Calculated properties

Crystal	Space group	System	experiment	Functional	Remark	Result
YAlInN$_{3}$	P3m1	(11-20) facet, thickness t = 9.7 Å	-	GGA-PBEsol	-	surface energy 1.7 J/m²
Zr2TaNb2N5	Imm2	-	-	SevenNet-0 (machine-learned potential)	-	volume 12 Å³ per atom
alpha-WO$_{3}$	P4/ncc	(100) facet, thickness t = 10.5 Å	-	DFT-LDA	doubtful: it includes the strain energy of another functional's geometry	surface energy 1.2 J/m²
InP	-	-	volume 25.41 Å³/atom (diffraction)	GGA-PBE	-	volume 26 Å³ per atom
ScIn$_{2}$AlO$_{6}$	R3	Ge incorporated on the In sublattice (site 1 of 2), 25% Ge-doped	-	HSE	-	calculated widest gap near the Fermi level 2.500 eV; calculated gap between filled and empty levels 0.609 eV; net spin moment of the cell 0.990 μB; largest spin moment on one atom 0.357 μB
SnSiGe2	Pmn21	(100) surface, 8.2 Å film, hydrogen-capped	-	GGA-PBEsol	-	surface energy relative to the bulk and H2 molecules 0.292 J/m²
ordered InSe$_{0.75}$S$_{0.25}$	Cm	two-dimensional structure, 1-layer	-	PET-OMAD-S+D3(BJ) (machine-learned potential)	-	formation energy -0.4 eV per atom
ordered HgSe$_{0.5}$Te$_{0.5}$	P3m1	(11-20) facet, thickness t = 6.6 Å	-	RPBE+D3(BJ)	doubtful: it includes the strain energy of another functional's geometry	surface energy 0.4 J/m²
rhombohedral Ca3SiO5	R3m	Cu substituting for Ca (site 3 of 3), 1 in 9	-	GGA-PBE	-	net spin moment of the cell 1 μB; largest spin moment on one atom 0.518 μB
NaNO2	Imm2	(100) surface, 3.5 Å film	-	LAK	-	electron affinity 2.8 eV
Ta$_{2}$NbN$_{3}$	Pmc2$_{1}$	-	-	rSCAN	-	density of states within about 0.4 eV of the Fermi level 0.112 states/eV per atom
Ga$_{4}$Al$_{2}$As$_{5}$N	Pm	neutral antisite As on the Ga sublattice (site 1 of 4), 24-atom supercell, referenced to the pure elements	-	AM05	doubtful: it includes the strain energy of another functional's geometry	formation energy 1.5 eV
Ta$_{3}$W$_{2}$C$_{5}$	Immm	-	-	r²SCAN	-	formation energy -0.3 eV per atom
WMoGe2Si2	-	(100) film, about 8 Å thick (on the ordered crystal's own axes), with V for the outermost Ge	-	GGA-PBE	-	work function 4.0 eV
InH$_{2}$F	P4/mmm	-	-	GGA-PBE	-	lattice constant a 3.791 Å; lattice constant c 4.340 Å
Li$_{2}$TiO$_{3}$	C2/c	-	-	GGA-PBEsol	-	mean distance from Ti to its 6 nearest neighbours 1.965 Å
SnPtS$_{2}$Se$_{2}$	C2/m	two-dimensional structure, 2 ML	-	HSE06@PBE	-	ionization energy 5.8 eV
AuCu$_{2}$AsS$_{4}$	P-42m	Mg incorporated on the Au sublattice, 1 of 4 replaced	-	GGA-PBE	-	lattice constant a 5.488 Å; lattice constant c 5.381 Å; mean distance from the doped site to its 4 nearest neighbours 2.437 Å; change in volume per atom 0.344 %
GeSiCSn	R3m	-	-	BLYP	-	density of states within about 0.2 eV of the Fermi level 0.029 states/eV per atom
ordered Ge$_{0.5}$Si$_{0.5}$C	P-4m2	Ga incorporated on the Ge sublattice, 1 of 8 replaced	-	PET-OMat-S (machine-learned potential)	-	substitution energy 0.8 eV
CdSnO$_{3}$	-	(0001)-oriented film, film thickness ~15 Å, plane indexed on the ordered lattice, Zn replacing the outermost Cd atoms	-	DFT-LDA	-	mean distance to the nearest neighbour 2.029 Å; height between the outermost atoms 12.27 Å; distance from a replaced site to the nearest atom of the rest of the film 1.883 Å
InGaAl2O6	Cm	neutral H interstitial, 30-atom cell	-	GGA-PBE	-	largest shift of a host atom 0.193 Å
Ni	-	(111)-oriented film, ~10 Å thick	-	GGA-PBE	-	work function 5.1 eV
3R-WS$_{2}$	-	two-dimensional structure, 3 ML	-	r2SCAN+D3(BJ)	-	cleavage energy 0.5 J/m²